{"formula": "MoW₂S₃Se₃", "case": "ultrathin sheet", "xc": "BLYP", "remark": "doubtful", "electron affinity (EA) [eV]": 3.53}
{"formula": "InSc₂Y₃N₆", "sg": "P3m1", "xc": "PET-OMat-S (machine-learned potential)", "lowest zone-centre optic mode frequency (negative when imaginary) [1/cm]": 69.02}
{"formula": "GaSc₂N₃", "sg": "Immm", "xc": "PET-OMAD-S (machine-learned potential)", "formation energy per atom [eV per atom]": -1.41}
{"formula": "InGaPAs", "sg": "R3m", "case": "-0.75% uniaxial strain along [11-20]", "xc": "PBE", "strain energy [meV/atom]": 0.425, "stress along the uniaxial loading direction (positive for tension) [GPa]": -0.693}
{"formula": "Zn₂SrBaO₂S₂", "sg": "Amm2", "case": "-0.75% equibiaxial strain in (001)", "xc": "PBEsol", "cell volume per atom [Å³ per atom]": 17.8}
{"formula": "GaYBa₂Te₅", "sg": "Cmc2₁", "case": "uniaxial strain ∥ [001]: -3.6%", "xc": "CHGNet 0.3.0+D3(BJ) (machine-learned potential)", "cell volume per atom [Å³ per atom]": 33.7, "lab value": "unstrained GaYBa2Te5 (Cmc21): volume = 34.73 Å³/atom (153 K, diffraction)"}
{"formula": "GaInAsSb", "sg": "R3m", "case": "+3% equibiaxial strain in (0001)", "xc": "LDA", "cell volume per atom [Å³ per atom]": 29.0}
{"formula": "CuRu", "sg": "Cmmm", "xc": "vdW-DF-C09", "cell volume per atom [Å³ per atom]": 12.9}
{"formula": "Zn₂Mg₂Se₃Te", "sg": "Cm", "xc": "revPBE", "remark": "doubtful", "m_h* (harmonic average over directions) [m_0]": 0.354}
{"formula": "GeSc₂SeTe₃", "sg": "Imm2", "case": "at 1 GPa", "xc": "r2SCAN", "calculated direct band gap [eV]": 0.523}
{"formula": "Zn₂Cd₂S₃Se", "sg": "P3m1", "xc": "WC", "calculated direct band gap [eV]": 1.050}
{"formula": "fcc copper", "xc": "PW91", "near-Fermi-level density of states (DOS, window half-width ≈ 0.2 eV) [states/eV per atom]": 0.302, "average electron speed at the Fermi level [10⁵ m/s]": 11.00, "modulus of rigidity (Hill average) [GPa]": 48.95, "Hill Young's modulus E_H [GPa]": 131.3, "second-order elastic constant C11 [GPa]": 172.5, "second-order elastic constant C12 [GPa]": 121.3, "lab value": "shear modulus = 48 GPa (bulk), Young's modulus = 117 GPa (fcc), C11 = 170 GPa (fcc, single crystal, listed beside 0 K calculations), C12 = 121.4 GPa (single crystal, 300 K)"}
{"formula": "VTaN", "sg": "P3m1", "case": "keeping the TaNbN lattice", "xc": "revPBE", "near-Fermi-level density of states (DOS, window half-width ≈ 0.2 eV) [states/eV per atom]": 0.562, "average electron speed at the Fermi level [10⁵ m/s]": 4.034}
{"formula": "rock-salt lead telluride", "xc": "PBE", "cell volume per atom [Å³ per atom]": 35.2, "lab value": "volume = 33.73 Å³/atom (diffraction)"}
{"formula": "MgCd7O8", "sg": "P3m1", "xc": "SevenNet-0 (machine-learned potential)", "formation energy per atom [eV per atom]": -1.22}
{"formula": "tetragonal WO3", "sg": "P4/ncc", "case": "at 2 GPa", "xc": "PBEsol", "cell volume per atom [Å³ per atom]": 13.2, "lab value": "WO3 (P4/ncc) at ambient pressure: volume = 13.74 Å³/atom (diffraction)"}
{"formula": "Mg₂GeSiO₆", "sg": "R3", "xc": "rigid-ion Morse (force field)", "lowest zone-centre optic mode frequency (negative when imaginary) [1/cm]": 200.2}
{"formula": "Cd₁₁Ni₆La₅", "sg": "Cmmm", "xc": "PBE", "magnetic moment per atom [μB/atom]": 0.00}
{"formula": "GeSiO₄", "sg": "Cmmm", "case": "[001], [100] shear strain component = +1.12%", "xc": "GW (G0W0 from PBE)", "calculated direct band gap [eV]": 5.565}
{"formula": "Cu2InAlO4", "sg": "P-3m1", "xc": "MS2", "calculated E_gap [eV]": 0.52}
{"formula": "NiPdCo₂Fe₂", "sg": "P4/mmm", "xc": "MACE-MPA-0 (machine-learned potential)", "remark": "without LO-TO splitting", "maximum zone-center phonon frequency (no LO-TO splitting) [1/cm]": 226}
{"formula": "SnIn₃Cu₂Au₂", "sg": "Pmm2", "case": "+1% equibiaxial strain in (001)", "xc": "PBE", "cell volume per atom [Å³ per atom]": 20.5}
{"formula": "PbS", "case": "sheet", "xc": "HSE06@PBE", "calculated direct band gap [eV]": 2.182}
{"formula": "CoFe₄", "sg": "R3̄m", "case": "-1.2% equibiaxial strain in (0001)", "xc": "PET-MAD-S 1.6 (machine-learned potential)", "strain energy [meV/atom]": 5.653, "⟨σ_∥⟩ (tension positive) [GPa]": -7.906}